DFT results

1. GeSi2 [P3m1, no. 156]: HSEsol theoretical Eg^dir 1.891 eV
2. Pb4SnSeTe4 [R3m, no. 160]: PET-OMat-S (machine-learned potential) E_form -0.41 eV atom⁻¹
3. L12 TiPd3: DFT (r2SCAN) mean atomic volume 14.8 Å³ per atom; vs lab value: volume = 13.94 Å³/atom (diffraction)
4. HfZr2NbO8 [P-4m2, no. 115]: DFT (r2SCAN) (remark: doubtful: it includes the strain energy of another functional's geometry) E_form -3.46 eV atom⁻¹
5. ordered Hf0.5Ti0.5O2 [I-4m2, no. 119], -0.8% (001) biaxial strain: DFT (PBEsol) mean atomic volume 12.6 Å³ per atom
6. stannite Cu2HgGeS4 [I-42m], +0.75% uniaxial strain along [110]: DFT (r2SCAN) theoretical bandgap energy 0.28 eV; vs lab value: unstrained Cu2HgGeS4 (high-temperature orthorhombic, Pmn21): band gap = 1.6 eV
7. rock-salt TiN [Fm-3m], +0.5% uniaxial strain along [111]: DFT (LDA) theoretical bandgap energy 0.00 eV; vs lab value: unstrained TiN (rock-salt (B1), Fm-3m): band gap = 0 eV (a metal, no gap)
8. Ru2PtAg [P3m1, no. 156], under biaxial strain of +3% in the (0001) plane, other dimensions fixed: DFT (PBEsol) (remark: doubtful) ΔE vs. the undeformed cell 45.31 meV atom⁻¹
9. CrFe2 [Fmmm, no. 69]: DFT (r2SCAN) (remark: doubtful: it includes the strain energy of another functional's geometry) E_form 0.20 eV atom⁻¹
10. copper [Fm-3m, no. 225]: optB86b-vdW average DOS within approximately ±0.2 eV of the Fermi level 0.296 states/eV per atom, average Fermi velocity 11.08 10⁵ m/s, Voigt–Reuss–Hill shear modulus 53.38 GPa, E_Hill 143.2 GPa, elastic stiffness c11 187.4 GPa, elastic stiffness c12 132.4 GPa; vs lab value: shear modulus = 44 GPa (approximate), Young's modulus = 130 GPa (fcc), C11 = 169 GPa (fcc), C12 = 121 GPa (fcc, single crystal)
11. Ba2PbP2 [P-4m2, no. 115]: MACE-MPA-0 (machine-learned potential) E_form -0.60 eV atom⁻¹
12. CeRuPO [P4/nmm], at 20 GPa: DFT (PBEsol) change in cell volume -11.13 %
13. Ni3NF12 [Im-3m]: PBE+U net magnetic moment μ 0.31 μB per atom
14. WAlCrN3 [R32]: BLYP (remark: doubtful: the gap is so narrow that the bands may be inverted) electron band mass 1.59 m_e
15. Mg2VCr2O8 [Cmce, no. 64]: PBE+U maximum site-projected spin moment 2.050 Bohr magnetons
16. ordered Cd0.5Mg0.5Se [P3m1, no. 156]: DFT (LDA) theoretical Eg^dir 1.164 eV
17. Ga4P3N [P-43m, no. 215]: SevenNet-l3i5 (machine-learned potential) mean atomic volume 18.1 Å³ per atom
18. CrFeSb8 [C2/c, no. 15]: DFT (PBE) E_form 0.09 eV atom⁻¹
19. LiCrNbO4 [Imma, no. 74]: revPBE average DOS within approximately ±0.4 eV of the Fermi level 0.292 states/eV per atom, electron spin polarization in an energy window around EF -9.15 %, maximum site-projected spin moment 2.676 Bohr magnetons
20. hexagonal NiSe [P63/mmc]: DFT (r2SCAN) mean atomic volume 15.2 Å³ per atom; vs lab value: volume = 15.51 Å³/atom (diffraction)
21. VMoO5, sheet, +2% uniaxial strain in its plane, at right angles to a shortest lattice vector, other dimensions held: DFT (r2SCAN) (remark: doubtful) net magnetic moment μ 0.14 μB per atom
22. BaO [P4/nmm], on the lattice of PbO: DFT (r2SCAN) electron band mass 0.49 m_e; vs lab value: unstrained BaO (phase not stated): electron mass = 0.86 m_e (500 to 700 K, polaron, Hall mobility)
23. rocksalt argentous fluoride [Fm-3m, no. 225]: DFT (LDA) average Fermi velocity 2.155 10⁵ m/s
24. Ga3P2Sb [P3m1, no. 156]: revTPSS average DOS within approximately ±0.2 eV of the Fermi level 0.026 states/eV per atom
25. ZrPbH3 [Cmcm, no. 63]: PET-OMat-S (machine-learned potential) mean atomic volume 13.1 Å³ per atom
26. Dy6Ni13Zn4 [Im-3m]: DFT (PBE) a 8.933 angstrom
27. Fe2Ga [Cmmm, no. 65], 12 GPa: DFT (PBEsol) a 3.960 angstrom, lattice constant b 6.866 angstrom, cell length c 2.455 angstrom, mass per unit volume 9.027 g/cm³, average nearest-neighbour interatomic distance 2.340 angstrom, shortest Ga–X distance (X in the first shell) 2.455 angstrom
28. K2AgTaS4 [Fddd]: DFT (PBEsol) mean atomic volume 26.8 Å³ per atom; vs lab value: volume = 27.69 Å³/atom (diffraction)
29. rocksalt calcium monoselenide [Fm-3m, no. 225], -1.2% uniaxial deformation along [111]: TASK theoretical bandgap energy 3.27 eV; vs lab value: unstrained CaSe (NaCl structure, Fm-3m): band gap = 3.85 eV (2 K, indirect, X-Gamma)
30. Si3CGe2 [P3m1, no. 156], +1% (0001) biaxial strain: GFN1-xTB (tight binding) average DOS within approximately ±0.2 eV of the Fermi level 0.056 states/eV per atom, ΔE vs. the undeformed cell 1.585 meV atom⁻¹, half-trace of the in-plane stress tensor (compression negative) 1.492 GPa
31. ordered Cd0.75Zn0.25Se [Pm, no. 6]: GLLB-SC directionally averaged hole effective mass (harmonic mean) 0.320 m_e
32. GeTe, sheet: hybrid DFT (HSE06) theoretical bandgap energy 0.85 eV